First-principles data

InGa₂Al₂P₅ in Cm; HSE; volume 21 Å³/atom
Cd₂SiGeO₆ in R3; r²SCAN; volume 11 Å³/atom
Bi₃SbTe₂ in C2/c; GGA-PBEsol; volume 32 Å³/atom
gallium sesquisulfide in I4₁md; r²SCAN; volume 24 Å³/atom [expt.: Ga2S3 (Cc): volume = 21.34 Å³/atom (294 K, diffraction)]
La₂PtN₂ in Fmmm; vdW-DF3-opt2; volume 18 Å³/atom
Fe₃Al₂B₂ in Cmmm; SevenNet-0 (machine-learned potential); volume 10 Å³/atom
La₂Ir₂RuNi in C2/m; GGA-PBEsol; volume 18 Å³/atom
In3Se2S2 in P-1; r²SCAN; volume 24 Å³/atom